Compound & Symmetry & Case & Theory & Average volume per atom [Å3/atom] & experiment \\
\hline
Ag1 Ca3 Hg1 N3 & I4mm, tetragonal & - & r²SCAN+rVV10 & 17 & - \\
B4 O8 Si1 & I-42m, tetragonal & - & r2SCAN meta-GGA & 14 & - \\
PrNdTe2 & P-3m1 & - & r²SCAN+rVV10 & 33 & - \\
Sb2 Sn1 Te4 & P2/m, monoclinic & - & r²SCAN+rVV10 & 33 & Sb2 Sn1 Te4 (R-3m): volume = 31.94 Å³/atom (diffraction) \\
CsCuO & Pnma & - & r²SCAN+U & 25 & CsCuO (Ama2): volume = 25.60 Å³/atom (diffraction) \\
Mg1 P2 Si3 & I-4m2, tetragonal & - & r2SCAN meta-GGA & 21 & - \\
L12 LaSn3 & Pm-3m & - & r2SCAN meta-GGA & 28 & volume = 27.17 Å³/atom (diffraction) \\
As1 Ge3 P1 & C2/m, monoclinic & - & HSE06 hybrid DFT & 24 & - \\
C1 N4 Y5 & I4/mmm, tetragonal & - & r2SCAN meta-GGA & 15 & - \\
Cu12 Mg1 O16 Y2 & Fm-3, cubic & - & r²SCAN+U & 11 & - \\
F3 Mo1 & C2/m, monoclinic & - & r²SCAN+rVV10 & 13 & F3 Mo1 (Pm-3m): volume = 14.81 Å³/atom (diffraction) \\
SrPd3Sb5 & P6/mmm & no spin & r2SCAN meta-GGA & 26 & - \\
A15 Mo & - & - & r2SCAN meta-GGA & 16 & Mo (Im-3m): volume = 15.58 Å³/atom (diffraction) \\
Li2TiS3 & Fddd & - & r2SCAN meta-GGA & 16 & - \\
ordered In$_{0.25}$Ga$_{0.75}$N & Cm, monoclinic & - & r2SCAN meta-GGA & 12 & - \\
ZnCo2Se4 & P3m1 & - & r²SCAN+rVV10 & 20 & - \\
Co1 Ni2 Si6 & Immm, orthorhombic & - & r2SCAN meta-GGA & 13 & - \\
Li4Cu2NbVS8 & P-4m2 & - & HSE06 hybrid DFT & 25 & - \\
B1 Fe1 W1 & Pnma, orthorhombic & - & r2SCAN meta-GGA & 10 & - \\
ζ-Mn$_2$N & - & - & r2SCAN meta-GGA & 11 & - \\
Br2 Cs1 In1 O3 Se1 & P-1, triclinic & - & HSE06 hybrid DFT & 29 & - \\
B1 Be2 N4 P1 & I-42m, tetragonal & - & HSE06 hybrid DFT & 7 & - \\
O6 Pt2 Sn1 & P-31m, trigonal & - & r2SCAN meta-GGA & 11 & - \\
N8 Nb1 Ti7 & P6$_3$/mmc, hexagonal & - & r2SCAN meta-GGA & 10 & - \\